{"compound": "monoclinic ordered Hf0.25Ti0.75Si0.5Ge0.5", "space_group": "Pm", "method": "PET-OMAD-S (machine-learned potential)", "average volume per atom [A^3/atom]": 15.6}
{"compound": "orthorhombic Sc2AlN3", "space_group": "Immm", "method": "HSE06 hybrid DFT", "calculated band gap [eV]": 1.59}
{"compound": "tetradymite-type Sb2SeTe2", "space_group": "R-3m", "method": "rev-vdW-DF2", "average volume per atom [A^3/atom]": 31.7, "measured": "volume 30.32 Å³/atom (302 K, diffraction)"}
{"compound": "cubic VNi2Si", "space_group": "Fm-3m", "method": "SevenNet-l3i5 (machine-learned potential)", "ΔHf [eV per atom]": -0.36}
{"compound": "monoclinic TiTaVSi6", "space_group": "P2", "system": "-1% equibiaxial strain in (001)", "method": "r2SCAN meta-GGA", "calculated band gap [eV]": 0.00}
{"compound": "LaOH", "space_group": "Fddd", "system": "at 6 GPa", "method": "PET-MAD-S 1.6 (machine-learned potential)", "average volume per atom [A^3/atom]": 16.2}
{"compound": "hexagonal ordered Ta0.5Nb0.5C", "space_group": "P-6m2", "method": "PET-OMAD-S (machine-learned potential)", "elastic stiffness coefficient c44 [GPa]": 127.0}
{"compound": "monoclinic B6N5P", "space_group": "Cm", "system": "+2% equibiaxial strain in (010)", "method": "GFN1-xTB (tight binding)", "ΔE vs. the undeformed cell [meV per atom]": 13.53, "average in-plane stress (tensile positive) [GPa]": 15.19}
{"compound": "tetragonal ordered SrHf0.5Ti0.5O3", "space_group": "P4/mmm", "method": "DFT (PBEsol)", "lattice constant a [Å]": 5.640, "length of lattice vector c [Å]": 4.019, "density [g/cm³]": 6.464, "mean distance to the closest neighbouring atom [Å]": 2.137, "smallest first-neighbour distance of oxygen [Å]": 1.941, "first-shell O bond distance (max.) [Å]": 2.047}
{"compound": "orthorhombic IrWO5", "space_group": "Amm2", "method": "DFT (PBEsol)", "average volume per atom [A^3/atom]": 13.1}
{"compound": "rhombohedral ordered Hf0.5Ti0.5N", "space_group": "R3m", "method": "DFT (PBE)", "remark": "doubtful: it includes the strain energy of another functional's geometry", "ΔHf [eV per atom]": -1.37}
{"compound": "orthorhombic Hf2TiNbN4", "space_group": "Pmmm", "system": "-1% equibiaxial strain in (100)", "method": "RPBE", "calculated band gap [eV]": 0.00}
{"compound": "AlCl3", "system": "sheet, +2% biaxial strain in its plane", "method": "DFT-LDA", "electron affinity [eV]": 2.60}
{"compound": "tetragonal CdCl2", "space_group": "P-4m2", "method": "PBE+D3", "mean electronic dielectric constant ε∞": 3.182, "static refractive index n(0) averaged over directions": 1.784, "birefringence (ne − no)": -0.072, "measured": "CdCl2 (R-3m): refractive index 1.85 (at 589 nm, middle principal value)"}
{"compound": "PCl5", "space_group": "P21/c", "method": "optB88-vdW", "effective mass of electrons [mₑ]": 1.36}
{"compound": "rhombohedral ordered GaSe0.5S0.5", "space_group": "R3m", "method": "r2SCAN+D3(BJ)", "calculated band gap [eV]": 1.52}
{"compound": "Sr2In2AlPb", "space_group": "P3m1", "method": "optB88-vdW", "remark": "doubtful: it includes the strain energy of another functional's geometry", "ΔHf [eV per atom]": -0.41}
{"compound": "rhombohedral InAlO3", "space_group": "R3", "system": "-1.5% equibiaxial strain in (0001)", "method": "DFT (PBEsol)", "ΔE vs. the undeformed cell [meV per atom]": 6.703, "average in-plane stress (tensile positive) [GPa]": -6.321}
{"compound": "rhombohedral FeCu", "space_group": "R-3m", "method": "EAM (force field)", "remark": "without LO-TO splitting", "top zone-centre optical mode [cm⁻¹]": 267}
{"compound": "TaSiC2", "space_group": "P63mc", "method": "PET-MAD-S 1.6 (machine-learned potential)", "remark": "without LO-TO splitting", "top zone-centre optical mode [cm⁻¹]": 780}
{"compound": "monoclinic MgZrTa2O8", "space_group": "Cm", "method": "DFT (PBE)", "density [g/cm³]": 6.445, "mean distance to the closest neighbouring atom [Å]": 1.954, "lattice constant a [Å]": 15.92, "unit-cell edge length b [Å]": 3.736, "length of lattice vector c [Å]": 5.251, "conventional unit-cell parameter β [deg]": 92.47}
{"compound": "monoclinic Zr3Si3N8", "space_group": "Pm", "method": "HSE06 hybrid DFT", "calculated direct band gap [eV]": 3.025}
{"compound": "cubic Mo4GaSe8", "system": "-1.6% equibiaxial strain in (001)", "method": "DFT (PBEsol)", "remark": "doubtful", "average DOS within approximately ±0.4 eV of the Fermi level [states/eV per atom]": 0.377}
{"compound": "RbBSe3", "space_group": "P21/c", "system": "+0.8% biaxial strain in the (100) plane", "method": "DFT (PBE)", "average volume per atom [A^3/atom]": 29.6, "measured": "unstrained RbBSe3 (P21/c): volume 26.77 Å³/atom (diffraction)"}
{"compound": "Y4AsO4Cl", "space_group": "P2/m", "system": "-0.5% uniaxial strain along [010]", "method": "PBE0@PBE", "calculated direct band gap [eV]": 2.656}
{"compound": "monoclinic Zn3Bi2S2Cl8", "space_group": "C2/m", "system": "-1% equibiaxial strain in (001)", "method": "MACE-MPA-0+D3(BJ) (machine-learned potential)", "average volume per atom [A^3/atom]": 23.4}
{"compound": "GeSb2Se2Te2", "system": "two-dimensional crystal, uniaxial ε = +0.75% along the shortest lattice translation", "method": "rVV10", "remark": "doubtful", "electron affinity [eV]": 5.66}
{"compound": "NbC", "space_group": "F-43m", "method": "PET-OMAD-S (machine-learned potential)", "energy relative to the rock-salt phase [meV per atom]": 663.1}
{"compound": "monoclinic Al4N3P", "space_group": "Pm", "system": "+0.5% equibiaxial strain in (001)", "method": "DFT (PBE)", "lattice constant a [Å]": 5.354, "unit-cell edge length b [Å]": 3.316, "length of lattice vector c [Å]": 5.770, "density [g/cm³]": 2.933, "mean distance to the closest neighbouring atom [Å]": 1.963, "smallest first-neighbour distance of nitrogen [Å]": 1.872}
{"compound": "monoclinic InGa3Al2P6", "space_group": "Cm", "method": "WC", "remark": "doubtful: it includes the strain energy of another functional's geometry", "ΔHf [eV per atom]": -0.41}
{"compound": "SnHgSe2", "space_group": "Cm", "method": "PET-OMat-S+D3(BJ) (machine-learned potential)", "ΔHf [eV per atom]": -0.25}
{"compound": "CaZrAg2Pb2", "space_group": "P-62m", "method": "DFT (PBE)", "remark": "doubtful", "elastic stiffness coefficient c44 [GPa]": 33.69, "Poisson's ratio (Hill)": 0.303, "aggregate compressional wave velocity VP [km/s]": 3.376, "transverse acoustic velocity vT in polycrystalline form [km/s]": 1.795, "elastic Debye temperature θD [K]": 206.0}